Computed values

According to HSE06, triclinic Ga2 Mg1 S2 Se1 Te1 (P1) has a calculated smallest direct gap of 2.866 eV.

According to PET-OMAD-S (machine-learned potential), orthorhombic Al2 As1 In3 P4 (Imm2) has a ΔEf of -0.32 eV per atom.

According to r²SCAN+D4, monoclinic Mg1 O8 Si2 Zn3 (Cm) has a directionally averaged hole effective mass (harmonic mean) of 1.243 m_0.

At the PET-OMAD-S (machine-learned potential) level, orthorhombic Nb3 Ru4 Ta1 (Imm2) shows an isotropic aggregate VS of 2.065 km s⁻¹ and a Debye temperature from elastic wave velocities of 279.6 K.

According to r²SCAN0, FrAlO2 (Fd-3m) has a calculated electronic band gap of 7.06 eV.

According to PET-OMat-S+D3(BJ) (machine-learned potential), tetragonal Al1 Ga1 In2 Sb4 (P-4m2) has a bulk elastic modulus of 45 GPa.

According to r2SCAN, orthorhombic Ag2 Nb1 Ta3 W2 (Pmm2) has an atomic volume of 17.3 Å^3/atom.

According to PET-OMat-S (machine-learned potential), tetragonal Ag3 Al5 (P4mm) has an atomic volume of 16.8 Å^3/atom.

According to RPA@r²SCAN, orthorhombic B4 Ta1 Ti1 (Pmmm) (superlattice with 1/1 periodicity) has a ΔEf of -0.89 eV per atom.

According to r2SCAN, trigonal Al1 F9 Sc2 (P-3m1) has a length of lattice vector a of 5.485 angstrom, a lattice constant c of 6.750 angstrom, a density of 2.719 g cm⁻³, a nearest-neighbor distance averaged over all atoms of 1.888 angstrom, a shortest F–neighbor distance in the first coordination shell of 1.808 angstrom and a d_max from F to its first coordination shell of 2.021 angstrom.

At the rev-vdW-DF2 level, KRb3Sr4As4 (I4mm) (remark: doubtful: it includes the strain energy of another functional's geometry) shows a ΔEf of -0.81 eV per atom.

According to PBEsol, rhombohedral Hg2 Mg1 Se4 Zn1 (R3m) has a modulus of rigidity (Hill average) of 15.90 GPa, a polycrystalline Young's modulus (Hill) of 43.30 GPa, an elastic modulus C11 of 77.56 GPa, an elastic modulus C12 of 40.93 GPa, an elastic modulus C13 of 36.85 GPa and an elastic modulus C33 of 85.31 GPa.

At the Stillinger-Weber (force field) level, orthorhombic Cd1 S2 Te2 Zn3 (Amm2) shows an isotropic aggregate VS of 2.472 km s⁻¹ and a Debye temperature from elastic wave velocities of 280.9 K.

At the SevenNet-l3i5 (machine-learned potential) level, monoclinic Cd1 Cu1 S3 Sc1 (Cm) (remark: without LO-TO splitting) shows an ω_max(Γ) of 325 cm⁻¹.

According to PET-MAD-S 1.6 (machine-learned potential), Cs3HF2 (P-3m1) has a ΔEf of -2.00 eV per atom.

According to optB86b-vdW, SrLa2ZrO6 (R3) has an atomic volume of 15.9 Å^3/atom.

At the PET-MAD-S 1.6 (machine-learned potential) level, monoclinic Mg2 O7 V2 (C2/m) (under biaxial strain of -1.5% in the (100) plane) shows an atomic volume of 11.9 Å^3/atom. As measured, unstrained Mg2 O7 V2 (P-1) has a volume of 12.13 Å³/atom (diffraction).

According to r2SCAN, orthorhombic Au1 Cu1 Rh1 Sc1 (Pmmm) (same cell size and shape as ScRhPtAu) has a room-temperature resistivity of 11.3 μΩ-cm.

At the PBEsol level, Ti3Mo2Co (P4/mmm) shows an isotropic aggregate VS of 2.264 km s⁻¹ and a Debye temperature from elastic wave velocities of 313.5 K.

According to MACE-MPA-0+D3(BJ) (machine-learned potential), TiSi2C3 (I-4m2) (+0.75% uniaxial strain along [001]) has an atomic volume of 11.2 Å^3/atom.

At the MS-B86bl level, B19 TiAu (Pmma) shows a net spin moment of 0.54 Bohr magnetons per atom.

According to LAK, cubic Mg2 O1 Sc6 (Fm-3m) (remark: doubtful: it includes the strain energy of another functional's geometry) has a ΔEf of -0.70 eV per atom.

At the PBEsol level, cubic perovskite CaFeO3 (Pm-3m) shows a lowest optical-branch frequency at the BZ center (negative for an imaginary mode) of 115.8 cm⁻¹.

At the r²SCAN+D3(BJ) level, orthorhombic As2 S1 Sc3 (Immm) shows an atomic volume of 19.2 Å^3/atom.

At the r2SCAN level, trigonal Ge2 Pb3 Si1 (P3m1) (remark: metallic, and in good metals electrons carry most of the heat; the lattice part leaves out scattering by electrons, so may be too high) shows a lowest optical-branch frequency at the BZ center (negative for an imaginary mode) of 29.50 cm⁻¹, an isotropic average of the lattice thermal conductivity tensor at 300 K of 19.22 W/m-K, a κL (⊥ c, 300 K) of 19.02 W/m-K, a κph ∥ c at 300 K of 19.61 W/m-K and a directionally averaged lattice thermal conductivity at 300 K without isotope scattering of 19.84 W/m-K.

According to HSE06, trigonal Ba1 Hf1 O8 V2 (P-3m1) has a length of lattice vector a of 5.606 angstrom, a lattice constant c of 7.303 angstrom, a density of 4.559 g cm⁻³ and a nearest-neighbor distance averaged over all atoms of 1.813 angstrom.

At the HSEsol level, tetragonal P2 Sn1 Zn1 (P-4m2) (under biaxial strain of -2% in the (001) plane) shows a calculated electronic band gap of 1.27 eV. Experiment gives unstrained P2 Sn1 Zn1 (I-42d) a band gap of 1.69 eV (295 K, band-to-band photoluminescence).

At the r2SCAN level, orthorhombic Al2 Ir2 Ni1 Zn1 Zr3 (Amm2) shows a ΔEf of -0.83 eV per atom.

At the HSE06 level, tetragonal Ag1 Al3 Ti4 (I4/mmm) shows a lowest optical-branch frequency at the BZ center (negative for an imaginary mode) of 127.8 cm⁻¹.

According to HSE06, monoclinic S5 Sn6 Te1 (C2/m) (same cell size and shape as Pb6S5Te) has a calculated electronic band gap of 0.17 eV.

According to PBEsol, triclinic Al1 Au1 In2 O6 (P-1) (remark: without LO-TO splitting) has an ω_max(Γ) of 679 cm⁻¹.

At the r²SCAN0 level, AgZn3InSe5 (P1) shows a calculated electronic band gap of 2.70 eV.